Compound, Symmetry, Case, Functional, Remark, Result, experimental value
SnCs2Cl2I4, "I4/mmm, #139", -, DFT (PBE), -, highest phonon frequency at q = 0 for the cell used in the calculation 252.6 cm-1, -
(100) CoRuSi2 surface, "P21, #4", 13.8 Å thin film, r2SCAN meta-GGA, doubtful, WF 4.5 eV, -
(10-10) w-aluminum nitride surface, -, 8.1 Å thin film, r2SCAN meta-GGA, -, E_vac − E_VBM 5.8 eV, "AlN (P63mc): ionisation energy 9.5 eV (air-exposed epitaxial film, unchanged after sputter and anneal, synchrotron ARUPS)"
Ga9In2GeAs12, "P3m1, #156", distant pair, revPBE+D3(BJ), doubtful: it includes the strain energy of another functional's geometry, pair association energy (negative favors association) 0.115 eV, -
WMoS4, C2/m, -, PBE+D3(BJ), -, average interlayer spacing 6.047 angstrom, -
TiOsP, P31m, -, DFT (PBEsol), -, lattice parameter along the a axis 6.219 angstrom; c-axis lattice parameter 3.677 angstrom, -
C (carbon), "R-3m, #166", "two-dimensional (2D) nanosheet, 3 layers thick", vdW-DF-cx, doubtful, WF 4.5 eV, "C (graphene): work function 4.5 eV (monolayer, undoped)"
MoHfCO, "P3m1, #156", -, DFT (PBE), -, N(E) within ~0.4 eV of EF 0.463 states/eV per atom, -
NbMoS4, C2/m, "sheet, 1 layer", DFT (PBE), -, WF 6.1 eV, -
NbTaC, "P3m1, #156", -, SCAN, -, N(E) within ~0.4 eV of EF 0.307 states/eV per atom, -
(010) W2Hf2N5 surface, "C2/m, #12", 8.5 Å thin film, rev-vdW-DF2, -, WF 3.3 eV, -
(11-20) CuPt-type GaInAs2 surface, -, 10.4 Å thin film, HSE03, -, "theoretical direct gap Eg,dir 1.352 eV", "bulk Ga0.5In0.5As (alloy, F-43m): band gap 0.81 eV"
MgCd2Te3, Imm2, -, HSE06@PBE, -, theoretical energy band gap 2.0 eV, -
TiO2, C2, "N substituting for O (site 3 of 5), 1 in 16", LDA+U, -, net spin magnetic moment per cell 1 μ_B; highest spin magnetic moment among all atomic sites 0.820 μ_B, -
Al2CuMg, "Cmcm, #63", -, PW91, doubtful: it includes the strain energy of another functional's geometry, E_form -0.2 eV atom⁻¹, formation enthalpy -63.3 kJ/mol
rock-salt barium selenide, -, -, HSE06@PBE, -, theoretical energy band gap 2.8 eV, band gap 3.7 eV
(010) Ga3InN4 surface, "Cm, #8", 8.2 Å thin film, optB86b-vdW, -, "theoretical direct gap Eg,dir 1.121 eV", "Ga3InN4 (alloy, P63mc): band gap 2.55 eV (film, 105 nm, 295 K, optical transmission)"
orthorhombic perovskite scandium aluminate, -, "point defect Hf_Sc, 25% Hf substitution", mBJ, -, highest spin magnetic moment among all atomic sites 0.395 μ_B, -
(010) AlAuAsBr surface, "Cc, #9", 13.7 Å thin film, r2SCAN+D4, -, theoretical energy band gap 2.1 eV, -
Ru5Si3, Pbam, "(100) surface, 7.8 Å film", BLYP, -, N(E) within ~0.2 eV of EF 0.835 states/eV per atom, -
Cs6CuAgO2, P-6m2, -, DFT (PBEsol), -, atomic volume 38 Å³/atom, -
NiRuSi4, "P4/mmm, #123", -, DFT (PBE), -, atomic volume 14 Å³/atom, -
(11-20) ZnCdSe2 surface, "R3m, #160", 8.1 Å thin film, HSE06@PBE, -, theoretical energy band gap 2.6 eV, "bulk ZnCdSe2 (alloy, F-43m): band gap 2.1 eV (experimental value quoted from Adachi's 2009 compilation)"
fluorite SrF2, Fm-3m, "(110) surface, 6.0 Å film", DFT-LDA, -, mean NN distance 2.398 angstrom; film thickness (nucleus to nucleus) 3.944 angstrom; smallest interatomic separation 2.367 angstrom, -
ZnMgO2, "R-3m, #166", "point defect v_Zn^{0}, supercell size: 32 atoms", r2SCAN meta-GGA, -, net spin magnetic moment per cell 2 μ_B; highest spin magnetic moment among all atomic sites 0.291 μ_B, -
Pt3CaO4, "Pm-3n, #223", "point defect v_O^{0}, supercell size: 32 atoms", DFT (PBE), -, N(E) within ~0.4 eV of EF 0.303 states/eV per atom, -
CoAl (cobalt aluminide), "Pmmn, #59", "(100)-oriented surface, 5.4 Å thin film", DFT (PBE), -, WF 4.3 eV, -
BaS2 (barium disulfide), "Cmcm, #63", "(001)-oriented surface, 12.0 Å thin film", RPBE, doubtful: it includes the strain energy of another functional's geometry, surface energy σ 0.2 J/m², -
TaV4Mo, F-43m, "Fe substituting for V, 1 in 16", MACE-MPA-0 (machine-learned potential), -, substitutional energy -0.2 eV, -
(11-20) Sn2STe surface, "R-3m, #166", 8.5 Å thin film, DFT (PBEsol), -, surface energy σ 0.3 J/m², -
VNiSi, F-43m, -, DFT (PBE), -, highest spin magnetic moment among all atomic sites 0.866 μ_B, -
ZrTi3Si8, C222, "neutral Si vacancy (site 1 of 3), 24-atom cell", DFT (PBEsol), -, "avg. 1NN radial relaxation around the defect (+ outward, − inward) -0.018 angstrom; greatest distance moved by any host atom 0.103 angstrom", -